Calculated properties

Q: What does PBE give for a neutral Pt-site vacancy (VPt) in moncheite (platinum ditelluride) (cell size N$_{atoms}$ = 27)?
A: The near-Fermi-level density of states (DOS, window half-width ≈ 0.4 eV) is 0.436 states/eV per atom.

Q: What does r²SCAN give for the (010) facet of GaAlAsP (Cm, monoclinic) (5.9 Å thin film)?
A: The CBM depth below vacuum is 4.92 eV.

Task: estimate the r²SCAN result for a neutral In-on-Al antisite defect (InAl) in InAl$_2$Sb$_3$ (I-4m2, tetragonal) (cell size N$_{atoms}$ = 30).
Answer: average outward displacement of the defect's nearest neighbors 0.126 Å and maximum host-atom displacement Δr$_{max}$ 0.130 Å

Task: estimate the PBE result for a neutral H interstitial in WReO6 (P4/mmm) (32-atom cell).
Answer: near-Fermi-level density of states (DOS, window half-width ≈ 0.4 eV) 0.194 states/eV per atom

Task: estimate the vdW-DF-cx result for Ta2O5 (Cmmm).
Answer: ΔH$_f$ -2.98 eV/atom
In the lab, Ta2O5 (phase not stated) shows a formation enthalpy of -2050 kJ/mol (293 K).

Q: What does PBEsol give for the (11-20) facet of LiGdSe$_2$ (R-3m, rhombohedral) (8.1 Å thin film)?
A: The nearest-neighbor distance averaged over all atoms is 2.620 Å, the distance between the top and bottom atomic planes of the slab is 6.255 Å and the minimum atomic pair distance r$_{min}$ is 2.538 Å.

Q: What does HSE06@PBE give for an isolated sheet of In$_2$NCl (Pmn2$_1$, orthorhombic) (2L)?
A: The IP is 6.30 eV.

Task: estimate the PBE result for Ge$_6$Si (C2/m, monoclinic).
Answer: a 17.57 Å, unit-cell edge length b 4.046 Å, length of lattice vector c 9.886 Å and conventional unit cell angle β 111.9 degrees

Task: estimate the SevenNet-0 (machine-learned potential) result for a neutral Nb vacancy in TiNbO4 (Cmmm) (24-atom cell, from the pure elements).
Answer: formation energy 4.17 eV

Task: estimate the PBEsol result for a neutral In-site vacancy (VIn) (site 1 of 3) in InAlSb$_2$ (P3m1, trigonal) (cell size N$_{atoms}$ = 36) (remark: doubtful: the moment doesn't fit the electron count, so bands are partly filled on this k-mesh).
Answer: net spin magnetic moment per cell 0.529 μ_B and maximum site-projected spin moment 0.035 μ_B

Q: What does r²SCAN give for a neutral Ge-on-Si antisite defect (GeSi) in SiGe (C2/c, monoclinic) (Si-rich environment, 64 atoms per supercell) (remark: doubtful: it includes the strain energy of another functional's geometry)?
A: The formation energy is 0.00 eV.

Task: estimate the r²SCAN result for BiScSe$_2$Te (R3m, rhombohedral) (remark: doubtful: it includes the strain energy of another functional's geometry).
Answer: ΔH$_f$ -0.99 eV/atom

Task: estimate the PBE+D3(BJ) result for an isolated sheet of Sn$_3$SSe$_5$ (Cm, monoclinic) (2L) (remark: doubtful).
Answer: CBM depth below vacuum 5.20 eV

Task: estimate the LDA result for Sc$_4$MgZnO$_8$ (F-43m, cubic).
Answer: m$_h$* (harmonic average over directions) 1.073 m_0 and formation energy referenced to the Fd-3m phases of Sc$_2$ZnO$_4$ and Sc$_2$MgO$_4$ -3.120 meV per atom

Task: estimate the PBE+D3(BJ) result for antimony selenoiodide (SbSeI) (Pnma, orthorhombic).
Answer: a 8.628 Å, unit-cell edge length b 4.110 Å, length of lattice vector c 10.39 Å, mass density 5.907 g/cc, nearest-neighbor distance averaged over all atoms 2.819 Å and mean interatomic distance between selenium and its 3 nearest neighbouring atoms 2.750 Å
Measurements on it find a = 8.698, b = 4.127, c = 10.412 Å (diffraction, on the paper's own axes) and a density of 5.8 g/cm³ (single crystal).

Q: What does HSE03 give for a neutral Al-on-P antisite defect (AlP) in aluminium phosphate (AlPO$_4$) (I-4, tetragonal) (30-atom supercell at -1% (001) epitaxial strain)?
A: The computed widest DOS gap near the Fermi level E$_F$ is 5.200 eV, the computed HOMO-LUMO energy gap ΔE$_{HL}$ is 1.681 eV, the net spin magnetic moment per cell is 2 μ_B and the maximum site-projected spin moment is 0.403 μ_B.
As measured, undoped AlPO4 (phase not stated) has an optical gap of 8.1 eV.

Task: estimate the LDA result for WNbS$_2$Se$_2$ (P3m1, trigonal).
Answer: near-Fermi-level density of states (DOS, window half-width ≈ 0.4 eV) 0.378 states/eV per atom

Task: estimate the PBE result for an isolated sheet of ZrSnS$_4$.
Answer: CBM depth below vacuum 6.28 eV

Q: What does r2SCAN+rVV10 give for the (001) facet of YbSi (Cmcm, orthorhombic) (9.6 Å thin film) (remark: doubtful: it includes the strain energy of another functional's geometry)?
A: The surface energy σ is 1.12 J/m2.

Task: estimate the WC result for the (11-20) surface of wurtzite AlP (P63mc) (3.9 Å film).
Answer: IP 6.08 eV

Q: What does r²SCAN give for a neutral H interstitial (H$_{i}$) in Mg$_4$SnSi$_3$N$_8$ (P-4, tetragonal) (cell size N$_{atoms}$ = 32)?
A: The computed widest DOS gap near the Fermi level E$_F$ is 2.263 eV and the computed HOMO-LUMO energy gap ΔE$_{HL}$ is 0.242 eV.

Task: estimate the PBEsol result for the (010) facet of MgCdZn$_2$O$_4$ (Cm, monoclinic) (8.3 Å thin film).
Answer: computed lowest direct bandgap 1.290 eV

Task: estimate the AM05 result for NbTaC$_2$ (P4/mmm, tetragonal).
Answer: near-Fermi-level density of states (DOS, window half-width ≈ 0.2 eV) 0.334 states/eV per atom and mean carrier speed at the Fermi energy 8.699 10⁵ m/s

Q: What does PBEsol give for InGa2N3 (P63mc)?
A: The a is 3.293 Å and the length of lattice vector c is 16.22 Å.

Q: What does PBE give for a neutral H interstitial (H$_{i}$) in In$_5$GaN$_6$ (P3m1, trigonal) (cell size N$_{atoms}$ = 36)?
A: The maximum host-atom displacement Δr$_{max}$ is 0.573 Å.

Task: estimate the LDA result for the (100) facet of In$_2$SeS (Pmn2$_1$, orthorhombic) (8.1 Å thin film).
Answer: computed lowest direct bandgap 1.063 eV

Task: estimate the PBEsol result for Ti$_4$AlC$_2$As (P-6m2, hexagonal).
Answer: near-Fermi-level density of states (DOS, window half-width ≈ 0.4 eV) 0.484 states/eV per atom

Task: estimate the PBEsol result for Pd2Si (P31m).
Answer: a 6.471 Å and length of lattice vector c 3.444 Å

Task: estimate the r2SCAN+D4 result for the (010) surface of Mg2Zn3Te5 (R3m) (4.4 Å film).
Answer: surface energy σ 0.34 J/m2

Task: estimate the PBEsol+U result for the (010) facet of Cs$_2$AuCuO$_2$ (C2/m, monoclinic) (8.7 Å thin film).
Answer: IP 2.50 eV

Q: What does MS2 give for a neutral Ge vacancy (site 2 of 4) in Ge5Si (P21) (24-atom cell, Ge-rich) (remark: doubtful: it includes the strain energy of another functional's geometry)?
A: The formation energy is 3.08 eV.

Task: estimate the PBEsol result for Ga$_5$P$_2$AsSb$_2$ (Cm, monoclinic).
Answer: a 13.46 Å, unit-cell edge length b 4.070 Å and length of lattice vector c 9.943 Å